orthorhombic InBr (Cmcm, No. 63), uniaxial strain ∥ [100]: +2% by r²SCAN+rVV10 → average volume per atom 31.4 Å^3/atom; vs expt.: unstrained InBr (Cmcm): volume = 32.67 Å³/atom (diffraction)
trigonal ordered W₀.₅Mo₀.₅SSe (P3m1, No. 156), under biaxial strain of +1% in the (0001) plane by PET-OMat-S+D3(BJ) (machine-learned potential) → average volume per atom 18.9 Å^3/atom
trigonal Ti₂Nb₃CrN₆ (P3m1, No. 156) by SevenNet-l3i5 (machine-learned potential) → average volume per atom 10.1 Å^3/atom
GaAlO3 (R3), +2% biaxial strain in the (0001) plane by DFT (PBEsol) → average volume per atom 9.9 Å^3/atom
trigonal ordered NbS₀.₅SeTe₀.₅ (P3m1, No. 156) by PBE+D3(BJ) → average volume per atom 21.5 Å^3/atom
monoclinic InGa₄ScN₆ (Cm, No. 8) by PET-OMAD-S (machine-learned potential) → average volume per atom 12.5 Å^3/atom
CdZn5Se3Te3 (P3m1) by PBE+U → average volume per atom 27.0 Å^3/atom
ZnCoF4 (Cmmm) by DFT (PBEsol) → average volume per atom 11.5 Å^3/atom
tetragonal ScZnAlC₂ (P-4m2, No. 115), pressure: 6 GPa by DFT (PBEsol) → average volume per atom 12.6 Å^3/atom
tetragonal ordered SrZr₀.₅Ti₀.₅O₃ (P4/mcc, No. 124) by PET-OMAD-S (machine-learned potential) → average volume per atom 12.7 Å^3/atom
LiPd2Sn (Fm-3m) by PET-OMat-S (machine-learned potential) → average volume per atom 16.0 Å^3/atom; vs expt.: volume = 15.36 Å³/atom (diffraction)
RuNiSi4 (R-3m) by DFT (PBE) → average volume per atom 14.5 Å^3/atom
monoclinic ordered GaP₀.₅As₀.₅ (Cm, No. 8), under biaxial strain of -2% in the (100) plane by r2SCAN meta-GGA → average volume per atom 20.8 Å^3/atom
tetragonal Sn (I4/mmm, No. 139) by DFT-LDA → average volume per atom 35.5 Å^3/atom; vs expt.: Sn (I41/amd): volume = 27.05 Å³/atom (diffraction)
rhombohedral Y₂Sc₃N₅ (R-3m, No. 166), under biaxial strain of -0.5% in the (0001) plane by PET-OMat-S+D3(BJ) (machine-learned potential) → average volume per atom 12.4 Å^3/atom
orthorhombic Ti₃Hf₂W₃Si₈ (Pmm2, No. 25) by PET-OMat-S (machine-learned potential) → average volume per atom 15.7 Å^3/atom
monoclinic Sc₂InN₃ (C2/m, No. 12) by PET-OMAD-S (machine-learned potential) → average volume per atom 11.6 Å^3/atom
Cd7S5Se2 (R3m) by Stillinger-Weber (force field) → average volume per atom 25.6 Å^3/atom
trigonal NbMoN₂ (P-3m1, No. 164), under biaxial strain of +1.2% in the (10-10) plane by PET-MAD-S 1.6 (machine-learned potential) → average volume per atom 10.6 Å^3/atom
Ag (Im-3m) by r2SCAN meta-GGA → average volume per atom 17.4 Å^3/atom; vs expt.: Ag (Fm-3m): volume = 17.05 Å³/atom (293 K, diffraction)
Al2Ga2SbBi3 (Pm) by optB88-vdW → average volume per atom 29.8 Å^3/atom
monoclinic ordered W₀.₇₅Mo₀.₂₅Te₀.₂₅Se₁.₇₅ (Pm, No. 6), under biaxial strain of +3% in the (001) plane by PBE+D3(BJ) → average volume per atom 21.4 Å^3/atom
rhombohedral ScCdInO₄ (R3m, No. 160), pressure: 7.5 GPa by DFT (PBEsol) → average volume per atom 13.1 Å^3/atom
rhombohedral ordered Mg₀.₅Zn₀.₅Se (R-3m, No. 166), uniaxial strain ∥ [0001]: +2% by DFT (PBEsol) → average volume per atom 19.9 Å^3/atom
rock salt GeSe (Fm-3m, No. 225), under biaxial strain of +1.5% in the (001) plane by MS2 → average volume per atom 22.2 Å^3/atom; vs expt.: unstrained GeSe (Pnma): volume = 22.57 Å³/atom (diffraction)
monoclinic Si₂GeO₆ (C2, No. 5) by DFT (PBEsol) → average volume per atom 13.1 Å^3/atom
orthorhombic Au₂NiIn (Pmmm, No. 47) by DFT (PBEsol) → average volume per atom 16.0 Å^3/atom
cubic ordered GaSb₀.₂₅As₀.₇₅ (P-43m, No. 215), uniaxial strain ∥ [110]: +1.5% by GFN1-xTB (tight binding) → average volume per atom 25.5 Å^3/atom
tetragonal TiWO₅ (I4mm, No. 107) by vdW-DF-cx → average volume per atom 17.5 Å^3/atom
monoclinic ordered CdS₀.₂₅Se₀.₂₅Te₀.₅ (Pm, No. 6), pressure: 4 GPa by Stillinger-Weber (force field) → average volume per atom 27.7 Å^3/atom
cubic Na₂InSn (F-43m, No. 216) by PBEsol+D3(BJ) → average volume per atom 24.0 Å^3/atom
cubic Mg₂GeO₄ (Fd-3m, No. 227) by MS2 → average volume per atom 10.1 Å^3/atom; vs expt.: volume = 10.01 Å³/atom (diffraction)